DFT results

Q: What does PBEsol give for Mg₄TaNbN₆ [No. 8] (+1.6% biaxial strain in the (100) plane) (remark: without LO-TO splitting)?
A: The highest Γ-point phonon frequency is 832 cm-1.

Q: What does PBEsol give for ZnSiPSb [No. 9] (+1.5% biaxial strain in the (001) plane) (remark: without LO-TO splitting)?
A: The highest Γ-point phonon frequency is 451 cm-1.

Q: What does PBEsol give for anatase TiO2 [I41/amd] (remark: without LO-TO splitting)?
A: The highest Γ-point phonon frequency is 622 cm-1.
In the lab, it shows a highest zone-centre phonon of 639 cm⁻¹ (anatase, powder, Raman).

Task: estimate the PET-MAD-S 1.6 (machine-learned potential) result for SrAg₂SiS₃Se [No. 1] (remark: without LO-TO splitting).
Answer: highest Γ-point phonon frequency 504 cm-1

Task: estimate the r2SCAN result for PdAu2Zn2 [R-3m] (-1.5% biaxial strain in the (0001) plane, other dimensions held) (remark: without LO-TO splitting).
Answer: highest Γ-point phonon frequency 198 cm-1

Q: What does PET-MAD-S 1.6+D3(BJ) (machine-learned potential) give for C₂HgN₂Te₂ [No. 14] (remark: doubtful: it relaxed to a cell whose proportions differ from the given one's by over 8%; without LO-TO splitting)?
A: The highest Γ-point phonon frequency is 2163 cm-1.

Q: What does LDA give for RbAu₃Si [No. 160] (remark: without LO-TO splitting)?
A: The highest Γ-point phonon frequency is 327 cm-1.

Task: estimate the r2SCAN result for In₄BAs₂PSb₂ [No. 8] (-2.4% biaxial strain in the (001) plane, other dimensions held) (remark: without LO-TO splitting).
Answer: highest Γ-point phonon frequency 596 cm-1

Task: estimate the PBEsol result for InAlGa₂As₄ [No. 38] (remark: without LO-TO splitting).
Answer: highest Γ-point phonon frequency 348 cm-1

Q: What does EAM (force field) give for Ti₄CuAg [No. 123] (on the lattice of Ti4AuAg) (remark: doubtful: it relaxed to a cell whose proportions differ from the given one's by over 8%; without LO-TO splitting)?
A: The highest Γ-point phonon frequency is 237 cm-1.

Task: estimate the PET-OMAD-S (machine-learned potential) result for MgRh5 [R32] (at 3 GPa) (remark: without LO-TO splitting).
Answer: highest Γ-point phonon frequency 340 cm-1

Task: estimate the PBEsol result for Rb2K2OBr2 [I4/mmm] (remark: without LO-TO splitting).
Answer: highest Γ-point phonon frequency 261 cm-1